1. PdFeCoNi (Pmm2): vdW-DF-cx total magnetic moment per atom 1.34 μB per atom; vs experimental value: Fe0.25Co0.25Ni0.25Pd0.25 (alloy, Fm-3m): saturation moment per atom = 1.478 μB (magnetization isotherm at 50 K)
2. Mn2HgSeTe2 (P3m1), with the lattice vectors of Zn2HgSeTe2: PBEsol total magnetic moment per atom 1.62 μB per atom
3. Mn2IrCo (C2/m): r2SCAN (remark: not the ground state) total magnetic moment per atom 1.76 μB per atom
4. B2 CoFe: BLYP total magnetic moment per atom 2.28 μB per atom; vs experimental value: saturation moment per atom = 2.42 μB (magnetization)
5. Cs3CoF6 (Fm-3m): HSE06 (remark: not the ground state) total magnetic moment per atom 0.40 μB per atom
6. MoHf2C3 (P63mc): r2SCAN total magnetic moment per atom 0.18 μB per atom
7. Mg2LaMn9 (P63/mmc): PBE total magnetic moment per atom 0.51 μB per atom
8. IrCuF8 (Imm2), -2.25% uniaxial strain along [100], other dimensions held: PBEsol total magnetic moment per atom 0.20 μB per atom
9. MoVS2Se2 (P3m1), -2.4% biaxial strain in the (0001) plane: LDA total magnetic moment per atom 0.08 μB per atom
10. MgCo3Ni3Sn6 (Cmm2): PBEsol total magnetic moment per atom 0.08 μB per atom
11. RbMnAsO4 (Pnma): PBE+U total magnetic moment per atom 0.00 μB per atom
12. NbCrN2 (P4/mmm), with the lattice vectors of NbVN2: revTPSS total magnetic moment per atom 0.56 μB per atom
13. CdNi3O4 (Pm-3m), uniaxial strain ∥ [111]: +0.5%: PBE (remark: doubtful) total magnetic moment per atom 0.74 μB per atom
14. BeNiO2 (P3m1): AM05 total magnetic moment per atom 0.50 μB per atom
15. Mn4GaAlB4 (Cmmm): PBEsol total magnetic moment per atom 0.14 μB per atom
16. Pb2TiRuO6 (I4/m), uniaxial strain ∥ [001]: +0.8%: PBEsol total magnetic moment per atom 0.20 μB per atom
17. tetragonal perovskite SrRuO3 (I4/mcm), uniaxial strain ∥ [001]: +3%: PBE total magnetic moment per atom 0.39 μB per atom; vs experimental value: unstrained SrRuO3 (orthorhombic distorted perovskite (GdFeO3 type), Pnma): saturation moment per atom = 0.28 μB (high-field magnetization)
18. CoPt2Ni (Pmmm), (100)-plane biaxial strain: +1.5%: PBEsol total magnetic moment per atom 0.81 μB per atom
19. BaPbRu2O6 (I-42m): r2SCAN total magnetic moment per atom 0.42 μB per atom
20. WReSe4 (P-6m2): PBE total magnetic moment per atom 0.10 μB per atom
21. face-centered cubic Ni, uniaxial strain ∥ [110]: -1.5%: r2SCAN total magnetic moment per atom 0.70 μB per atom; vs experimental value: unstrained Ni (Fm-3m): saturation moment per atom = 0.606 μB (at absolute zero)
22. MnZn (Pm-3m), with the lattice vectors of AgZn: LDA total magnetic moment per atom 1.71 μB per atom
23. TaVSe5 (I4mm), pressure: 6 GPa: PBEsol total magnetic moment per atom 0.00 μB per atom
24. TiSi2C2Sn (Imm2): r2SCAN total magnetic moment per atom 0.22 μB per atom
25. ScBi2FeO6 (R3): rSCAN total magnetic moment per atom 0.50 μB per atom
26. Ni2GaPO6 (Cmcm): PBE+U total magnetic moment per atom 0.00 μB per atom
27. LaNdH6 (R-3m): r2SCAN total magnetic moment per atom 0.38 μB per atom
28. CoFe2O4 (Fd-3m), biaxially strained by -3% in the (001) plane, cell otherwise fixed: PBE total magnetic moment per atom 0.71 μB per atom; vs experimental value: unstrained CoFe2O4 (spinel, Fd-3m): saturation moment per atom = 0.529 μB (0 K)
29. Mg3CuO4 (C2/m): PBE total magnetic moment per atom 0.12 μB per atom
30. CuCrOS (Pm), +2.4% shear strain between [010] and [100]: PBE total magnetic moment per atom 0.00 μB per atom
31. CrRbO2 (R-3m), pressure: 10 GPa: vdW-DF-cx total magnetic moment per atom 0.73 μB per atom
32. Lu2PdNiGe2 (Pmmn): PBE total magnetic moment per atom 0.00 μB per atom